First-principles data

At the DFT-PBE level, cubic Li6MnCl8 in Fm-3m, cubic (remark: doubtful) shows a mean electron mass of 5.01 electron masses.
According to PBE+D3(BJ), Pt2SSe3 in Pm has a lattice constant a of 4.800 Å, a lattice constant b of 3.721 Å, a lattice constant c of 6.446 Å and a β of the conventional cell of 90.14 °.
According to DFT-PBEsol, a (001)-oriented surface of cubic SnS2 in Fd-3m, cubic (t_film = 7.8 Å) has an electron affinity of 5.0 eV. Experimentally, SnS2 (2H polytype, hexagonal layered, P-3m1) has an electron affinity of 4.16 eV (single crystal, (001) face, 300 K, IPES and XPS secondary electron cut-off).
According to PBE+D3(BJ), tetragonal ordered Rb0.5K0.5Br in P4/mmm, tetragonal has a volume of 33 Å³ per atom.
According to DFT-PBE, a neutral interstitial fluorine atom in rhombohedral ScInAl2O6 in R3, rhombohedral (vs. pure elements, 40 atoms/cell) (remark: doubtful: it includes the strain energy of another functional's geometry) has a defect formation energy of 1.9 eV.
According to DFT (LDA), a (010)-oriented surface of monoclinic Cd3SSeTe in Cm, monoclinic (t_film = 4.4 Å) (remark: doubtful: it includes the strain energy of another functional's geometry) has a surface energy of 0.3 J/m².
According to DFT-PBE, a (001)-oriented surface of monoclinic ordered PdGe0.5Si0.5 in P21/m, monoclinic (t_film = 6.3 Å) has a calculated band gap of 0.0 eV.
At the rev-vdW-DF2 level, a neutral interstitial carbon atom in trigonal TaNbS3Se in P3m1, trigonal (24 atoms/cell) shows a largest shift of a host atom of 0.201 Å.
At the DFT (LDA) level, the (10-10) surface of Hg3Zn2CdS3Se3 in P31m (12.4 Å film) shows an electron affinity of 4.6 eV.
At the RPBE level, monoclinic ordered Si0.5Ge0.2Sn0.3 in Cm, monoclinic shows an energy of formation of 0.1 eV per atom.
According to MACE-MPA-0 (machine-learned potential), a neutral Mo vacancy in NbWMo in P3m1 (27-atom cell, from the pure elements) has a defect formation energy of 3.5 eV.
At the DFT-PBEsol level, a (010)-oriented surface of monoclinic GeSi2C2Sn in Cm, monoclinic (t_film = 3.4 Å) shows an electron affinity of 3.8 eV.
According to SevenNet-0+D3(BJ) (machine-learned potential), a neutral interstitial hydrogen atom in rhombohedral Sb2Te3 in R-3m, rhombohedral (supercell of 35 atoms, under antimony-rich conditions) has a defect formation energy of 1.0 eV.
At the DFT (r2SCAN) level, Y substituting for Ba in BaMg2Zn2Si3 in P-4m2 (1 in 4) shows a density of states within about 0.4 eV of the Fermi level of 0.155 states/eV per atom.
According to rVV10, In2SeS in P63mc (remark: without LO-TO splitting) has a top optical phonon of 256 cm⁻¹.
According to r2SCAN+rVV10, a (111)-oriented surface of fluorite-type CoSi2 in Fm-3m, cubic (t_film = 18.4 Å) (remark: doubtful: it includes the strain energy of another functional's geometry) has a surface energy of 2.0 J/m².
According to DFT (LDA), a (100)-oriented surface of D023 HfAl3 (t_film = 3.9 Å) has a surface energy of 2.0 J/m².
At the DFT (r2SCAN) level, BeGeAs2 in R3m shows a calculated band gap of 0.0 eV.
According to DFT-PBE, a neutral N interstitial in TaNbC2 in R-3m (32-atom cell) has a density of states within about 0.4 eV of the Fermi level of 0.314 states/eV per atom.
At the PBEsol+D3(BJ) level, a 2D sheet of Sn2SiGeS8 shows an ionization potential of 6.3 eV.
According to hybrid DFT (HSE06), trigonal La2O3 in P-3m1, trigonal has a calculated band gap of 5.4 eV. When La2O3 (P-3m1) is measured, the band gap is 5.7 eV.
At the DFT-PBE level, tetragonal LaNi2B2C in I4/mmm, tetragonal shows a density of states within about 0.4 eV of the Fermi level of 0.355 states/eV per atom.
According to DFT-PBE, orthorhombic MgCd2ZnTe4 in Amm2, orthorhombic has a lattice constant a of 4.578 Å, a lattice constant b of 9.179 Å, a lattice constant c of 12.96 Å, a density of 5.031 g/cm³, a mean distance to the nearest neighbour of 2.761 Å and a mean distance from Zn to its 4 nearest neighbours of 2.719 Å.
At the DFT (LDA) level, W2AlN in P63/mmc shows a density of states within about 0.4 eV of the Fermi level of 0.556 states/eV per atom.
At the DFT-PBEsol level, nitrogen on a lattice site in a sheet of C (+1.5% in-plane biaxial strain, 5.56% N doping) shows a height between the outermost atoms of 0.000 Å, a mean distance from the doped site to its 3 nearest neighbours of 1.438 Å and a change in area per atom of 0.000 %.
At the DFT-PBEsol level, a neutral interstitial nitrogen atom in tetragonal Na5NiSO2 in P4/mmm, tetragonal (36 atoms/cell) shows a net spin moment of the cell of 6.098 μB and a largest spin moment on one atom of 1.057 μB.
According to DFT-PBE, a (100)-oriented surface of monoclinic LaLuO3 in P21/m, monoclinic (t_film = 11.9 Å) has an ionization potential of 5.2 eV.
At the DFT-PBEsol level, substitutional bismuth on the silicon site (8-fold site) in tetragonal LaMg4Si3 in P4/mmm, tetragonal (on 1 of 12 sublattice sites) shows a density of states within about 0.4 eV of the Fermi level of 0.334 states/eV per atom.
According to DFT-PBEsol, the (11-20) surface of MnFeCo in P3m1 (6.1 Å film) (remark: doubtful) has a density of states within about 0.2 eV of the Fermi level of 1.209 states/eV per atom, a spin polarisation near the Fermi level of -32.01 % and a largest spin moment on one atom of 3.073 μB.
At the DFT-PBEsol level, O substituting for F in rutile MgF2 in P42/mnm (under -2.4% of biaxial strain in the (001) plane, 25% O) shows a net spin moment of the cell of 1 μB and a largest spin moment on one atom of 0.712 μB.
According to DFT-PBE, a neutral Rb vacancy in Rb3As5O9 in P31m (34-atom cell) has a net spin moment of the cell of 1.001 μB and a largest spin moment on one atom of 0.089 μB.
According to DFT (r2SCAN), a neutral silicon vacancy defect (site 4 of 5) in triclinic SnGeCSi5 in P1, triclinic (vs. pure elements, 32 atoms/cell) has a defect formation energy of 0.7 eV.